Calculated properties

r²SCAN predicts that rock-salt CaSe (space group Fm-3m) has a bulk modulus B of 52 GPa. Experiment gives CaSe (Fm-3m) a bulk modulus of 51 GPa (equation of state). r²SCAN predicts that GaZn<sub>2</sub>CuNi<sub>3</sub>Ta (space group P4/nmm) has a bulk modulus B of 173 GPa. r²SCAN gives V<sub>3</sub>Ti<sub>4</sub>LiN<sub>8</sub> (space group R-3m) a bulk modulus B of 250 GPa. r²SCAN gives RhSCl (space group P6<sub>3</sub>mc) a bulk modulus B of 27 GPa. r²SCAN+D4 gives Hg<sub>3</sub>Sb<sub>2</sub>Se<sub>3</sub> (space group R3m) a bulk modulus B of 48 GPa. r²SCAN predicts that AuMn (space group P4/mmm) has a bulk modulus B of 122 GPa. r²SCAN+U gives WFe<sub>2</sub>O<sub>6</sub> (space group Cmc2<sub>1</sub>) a bulk modulus B of 46 GPa. r²SCAN predicts that Sc<sub>3</sub>Ge (space group P2<sub>1</sub>/m) has a bulk modulus B of 67 GPa. r²SCAN+rVV10 predicts that Mg<sub>4</sub>B<sub>3</sub>H<sub>4</sub>O<sub>6</sub>F (space group P2) has a bulk modulus B of 68 GPa. r²SCAN+U gives V<sub>4</sub>O<sub>10</sub>H (space group Aem2) a bulk modulus B of 56 GPa. r²SCAN+U predicts that Al<sub>2</sub>CuO<sub>4</sub> (space group P4<sub>2</sub>/mcm) has a bulk modulus B of 135 GPa. r²SCAN predicts that BaSi<sub>2</sub>As<sub>2</sub> (space group P4<sub>2</sub>mc) has a bulk modulus B of 57 GPa. r²SCAN+U gives Fe<sub>2</sub>Ni<sub>2</sub>O<sub>5</sub> (space group C2/m) a bulk modulus B of 186 GPa. r²SCAN predicts that FeF<sub>4</sub> (space group P2<sub>1</sub>2<sub>1</sub>2) has a bulk modulus B of 23 GPa. r²SCAN predicts that Be<sub>2</sub>WC<sub>2</sub> (space group P6<sub>3</sub>/mmc) has a bulk modulus B of 291 GPa. r²SCAN predicts that BeCN2 (space group R-3m) has a bulk modulus B of 152 GPa. r²SCAN+rVV10 predicts that SrGe<sub>4</sub> (space group P2<sub>1</sub>/m) has a bulk modulus B of 45 GPa. r²SCAN predicts that TiO (space group P-62m) has a bulk modulus B of 234 GPa. r²SCAN+rVV10 gives Fe<sub>2</sub>Bi<sub>4</sub>O<sub>9</sub> (space group P1) a bulk modulus B of 65 GPa. r²SCAN gives SnFe<sub>3</sub>Mg<sub>3</sub>Ge<sub>2</sub> (space group Pmmn) a bulk modulus B of 80 GPa. r²SCAN predicts that Ti2NbMo (space group Pmmm) has a bulk modulus B of 152 GPa. r²SCAN gives LiI (space group Fm-3m) a bulk modulus B of 21 GPa. When it is measured, the bulk modulus is 17.1 GPa (rocksalt, 293 K). r²SCAN+U gives WMn<sub>2</sub>O<sub>6</sub> (space group Cm) a bulk modulus B of 78 GPa. r²SCAN gives NbTa<sub>2</sub>Zr<sub>6</sub>C<sub>2</sub>N<sub>7</sub> (space group R3m) a bulk modulus B of 284 GPa.